First-principles data

crystal	symmetry	method	bulk modulus [GPa]	experiment
NiSO4·H2O	C2/c	vdW-DF-cx	70	bulk modulus 63.4 GPa (single crystal, single-crystal XRD in a diamond-anvil cell to 2.3 GPa)
2H-molybdenum diselenide	-	BEEF-vdW	29	bulk modulus 45.7 GPa